{"formula": "C8H9BF5NS", "sg": "P-1", "xc": "r²SCAN+rVV10 shifted to the HSE06 gap", "refractive index at long wavelengths": 1.68, "electronic permittivity": 2.84, "refractive index at 589 nm": 1.72, "birefringence at long wavelengths": 0.249, "birefringence at 589 nm": 0.277, "Abbe number": 31}
{"formula": "NaAu(IO3)4", "sg": "P21/c", "xc": "r²SCAN shifted to the HSE06 gap", "refractive index at long wavelengths": 2.08, "electronic permittivity": 4.32, "refractive index at 589 nm": 2.15, "birefringence at long wavelengths": 0.338, "birefringence at 589 nm": 0.388, "Abbe number": 20}
{"formula": "AlSe", "sg": "C2/m", "xc": "r²SCAN+rVV10 shifted to the HSE06 gap", "refractive index at long wavelengths": 2.41, "electronic permittivity": 5.80, "refractive index at 589 nm": 2.56, "birefringence at long wavelengths": 0.107, "birefringence at 589 nm": 0.146, "onset of direct absorption at 1 per μm [eV]": 3.30}
{"formula": "C32H26Mn2N4O10", "sg": "P-1", "xc": "r²SCAN+rVV10 shifted to the HSE06 gap", "refractive index at long wavelengths": 1.79, "electronic permittivity": 3.22, "refractive index at 589 nm": 1.85, "birefringence at long wavelengths": 0.425, "birefringence at 589 nm": 0.485, "onset of direct absorption at 1 per μm [eV]": 2.94}
{"formula": "K2OsO2Cl4", "sg": "I4/mmm", "expt.": "refractive index = 1.757 (tetragonal, single crystal, at 589.3 nm, in the basal plane)", "xc": "r²SCAN shifted to the HSE06 gap", "refractive index at long wavelengths": 1.87, "electronic permittivity": 3.49, "refractive index at 589 nm": 1.93, "birefringence at long wavelengths": 0.227, "birefringence at 589 nm": 0.273, "Abbe number": 20}
{"formula": "KNiIrBr6", "sg": "P312", "xc": "r²SCAN+U+rVV10 shifted to the HSE06 gap", "refractive index at long wavelengths": 1.99, "electronic permittivity": 3.97, "refractive index at 589 nm": 2.07, "birefringence at long wavelengths": 0.086, "birefringence at 589 nm": 0.113, "Abbe number": 16}
{"formula": "SrPdVO5", "sg": "P-1", "xc": "r²SCAN shifted to the HSE06 gap", "refractive index at long wavelengths": 2.60, "electronic permittivity": 6.73, "refractive index at 589 nm": 2.48, "birefringence at long wavelengths": 1.050, "birefringence at 589 nm": 0.803, "onset of direct absorption at 1 per μm [eV]": 1.86}
{"formula": "NaBaY(BO3)2", "sg": "R-3", "xc": "r²SCAN shifted to the HSE06 gap", "refractive index at long wavelengths": 1.70, "electronic permittivity": 2.90, "refractive index at 589 nm": 1.72, "birefringence at long wavelengths": 0.047, "birefringence at 589 nm": 0.049, "Abbe number": 56}
{"formula": "Rb2CoMnBr6", "sg": "P-1", "xc": "r²SCAN+U+rVV10 shifted to the HSE06 gap", "refractive index at long wavelengths": 1.91, "electronic permittivity": 3.63, "refractive index at 589 nm": 1.96, "birefringence at long wavelengths": 0.005, "birefringence at 589 nm": 0.009, "Abbe number": 20}
{"formula": "C8H6BrIN2O3", "sg": "P-1", "xc": "r²SCAN+rVV10 shifted to the HSE06 gap", "refractive index at long wavelengths": 1.90, "electronic permittivity": 3.63, "refractive index at 589 nm": 2.01, "birefringence at long wavelengths": 0.499, "birefringence at 589 nm": 0.639, "Abbe number": 8.3}
{"formula": "Bi2AlSe2BrCl4", "sg": "P-1", "xc": "r²SCAN shifted to the HSE06 gap+SOC", "refractive index at long wavelengths": 2.58, "electronic permittivity": 6.66, "refractive index at 589 nm": 3.07, "birefringence at long wavelengths": 0.379, "birefringence at 589 nm": 0.920, "onset of direct absorption at 1 per μm [eV]": 1.66}
{"formula": "KNaNb2O6", "sg": "Pm", "expt.": "KNaNb2O6 (alloy, Amm2): electronic permittivity = 4.8 (99% dense, 295 K, oscillator fit to infrared reflectivity and THz spectra); Na0.5K0.5NbO3 (alloy, Amm2): refractive index = 2.23 (film, at 670 nm, along c, 298 K, approximate value, waveguide refractometry)", "xc": "r²SCAN shifted to the HSE06 gap", "refractive index at long wavelengths": 2.13, "electronic permittivity": 4.53, "refractive index at 589 nm": 2.20, "birefringence at long wavelengths": 0.085, "birefringence at 589 nm": 0.106, "Abbe number": 21}